According to HSE06, Na3As [P63/mmc] has a calculated lowest direct bandgap of 0.74 eV.
At the HSE06 level, AcThPSe3 [P21/m] shows a calculated lowest direct bandgap of 0.45 eV.
At the r²SCAN level, NaMn2AsSe [P4mm] shows a calculated lowest direct bandgap of 1.47 eV.
According to r²SCAN, Na2HgTe [Fm-3m] has a calculated lowest direct bandgap of 1.17 eV.
According to HSE06, NaYS2 [R-3m] has a calculated lowest direct bandgap of 4.18 eV.
According to PBE, Lu3S4I [Cc] has a calculated lowest direct bandgap of 2.42 eV.
At the HSE06 level, Na3Lu4AuO8 [R-3m] shows a calculated lowest direct bandgap of 3.68 eV.
At the r²SCAN+U level, Fe6O7 [R3] shows a calculated lowest direct bandgap of 1.09 eV.
At the HSEsol level, LiBiSe2 [P-3m1] shows a calculated lowest direct bandgap of 1.57 eV and a volumetric mass density of 6.60 g cm⁻³.
At the HSE06 level, LaWN3 [Pna21] shows a calculated lowest direct bandgap of 1.52 eV and a volumetric mass density of 9.45 g cm⁻³. In experiments on LaWN3 (R3c), the smallest direct gap is 2.2 eV (powder).
According to HSE06+D3, BiBO3 [P2/c] has a calculated lowest direct bandgap of 4.04 eV, a calculated band gap including spin-orbit coupling of 3.29 eV, a volumetric mass density of 7.01 g cm⁻³ and an energy relative to competing phases of 41 meV atom⁻¹.
At the HSE06 level, CsYO2 [P63/mmc] shows a calculated lowest direct bandgap of 4.50 eV, a volumetric mass density of 5.74 g cm⁻³ and an energy relative to competing phases of -25 meV atom⁻¹.
At the r²SCAN+U level, SrNiTeO6 [R3] shows a calculated lowest direct bandgap of 2.13 eV.
According to HSE06, W2SeSI2 [Imm2] has a calculated lowest direct bandgap of 2.05 eV.
At the r²SCAN+U level, NaV2F6 [Pmn21] shows a calculated lowest direct bandgap of 0.25 eV.
According to HSE06, Ba2CaWO6 [R-3] has a calculated lowest direct bandgap of 4.36 eV. When Ba2CaWO6 (I4/m) is measured, the band gap is 3.6 eV (powder, diffuse reflectance).
At the r²SCAN+rVV10 level, Li2TcBr6 [P-31m] shows a calculated lowest direct bandgap of 1.38 eV.
At the HSE06 level, HgBr [I4/mmm] shows a calculated lowest direct bandgap of 3.48 eV.
According to r²SCAN+U, PdF2-type CoF2 has a calculated lowest direct bandgap of 3.95 eV.
According to r²SCAN+rVV10, Li4Cr2ReO7 [P1] has a calculated lowest direct bandgap of 2.37 eV.
According to r²SCAN+D4, SOCl2·H2O [P21] has a calculated lowest direct bandgap of 3.61 eV.
At the r²SCAN level, rhombohedral β-CuSCN shows a calculated lowest direct bandgap of 2.81 eV. Experimentally, CuSCN (rhombohedral beta-CuSCN, R3m) has a smallest direct gap of 3.84 eV (film, UV-vis absorption).
At the HSE06 level, RbGeTaS5 [P-1] shows a calculated lowest direct bandgap of 1.65 eV. In the lab, it shows a band gap of 1.92 eV (triclinic).
According to HSE06, CsKS3 [Pnma] has a calculated lowest direct bandgap of 2.35 eV.